Calculated properties

cubic HHfN (space group F-43m) was studied in HSE06 hybrid DFT, where its calculated smallest valence-to-conduction band gap at the same k-point equals 3.307 eV. Within HSE06+D3, hexagonal SSeZr (space group P6_3mc) is found to have a calculated smallest valence-to-conduction band gap at the same k-point of 2.048 eV and a relative energy vs. the P3m1 polymorph of 2.46 meV per atom. trigonal lithium iodide (space group P-3m1) ([1-100] axis strained by +1%, remaining dimensions unchanged) was studied in rev-vdW-DF2, where its calculated smallest valence-to-conduction band gap at the same k-point equals 3.904 eV. In the lab, unstrained LiI (rock salt, Fm-3m) shows a band gap of 6.1 eV (mostly low-temperature values). Within HSE12s+SOC, Cs2Al2P2S (space group C2/m) (-2% biaxial strain in the (001) plane) is found to have a calculated smallest valence-to-conduction band gap at the same k-point of 2.724 eV, a total energy per atom referenced to zero strain of 6.132 meV per atom and a direction-averaged in-plane stress σ_ip (positive for tension) of -1.820 GPa. CaMg2As2O8 (space group P-3) was studied in HSE06 hybrid DFT, where its calculated smallest valence-to-conduction band gap at the same k-point equals 5.698 eV, its modulus of rigidity (Hill average) equals 28.59 GPa, its modulus of elasticity (Hill average) equals 76.64 GPa, its single-crystal elastic constant C11 equals 133.5 GPa, its single-crystal elastic constant C12 equals 61.63 GPa and its single-crystal elastic constant C13 equals 54.05 GPa. Within DFT (PBEsol), ScAl3N4 (space group Amm2) (at 5 GPa) is found to have a calculated smallest valence-to-conduction band gap at the same k-point of 3.161 eV. Within HSE06 hybrid DFT, cubic ordered Mg0.25Zn0.75Se (space group P-43m) is found to have a calculated smallest valence-to-conduction band gap at the same k-point of 2.601 eV, a m_h* (harmonic average over directions) of 0.340 m0, a modulus of rigidity (Hill average) of 25.08 GPa, a modulus of elasticity (Hill average) of 65.90 GPa, a single-crystal elastic constant C11 of 79.69 GPa and a single-crystal elastic constant C12 of 48.78 GPa. zinc-blende magnesium selenide was studied in DFT (PBEsol), where its calculated smallest valence-to-conduction band gap at the same k-point equals 2.524 eV. Measurements on it find a band gap of 4.05 eV (zinc blende, 300 K). Within DD-RSH-CAM, orthorhombic distrontium stannate (space group Cmce) ((100) biaxial strain, ε = -2%) is found to have a calculated smallest valence-to-conduction band gap at the same k-point of 6.699 eV. When unstrained Sr2SnO4 (Cmce) is measured, the optical gap is 4.6 eV (roughly, at an unstated temperature, by optical absorption). Within M11, cubic C6CdCs2FeN6 (space group Fm-3m) (pressurized to 8 GPa) is found to have a calculated smallest valence-to-conduction band gap at the same k-point of 10.79 eV. WMo2S2Se4 (space group Cm) (-1.2% uniaxial strain along [010]) was studied in HSE06+D3(BJ), where its calculated smallest valence-to-conduction band gap at the same k-point equals 1.910 eV. Cs2CaO2 (space group P-3m1) was studied in r2SCAN meta-GGA, where its calculated smallest valence-to-conduction band gap at the same k-point equals 1.852 eV.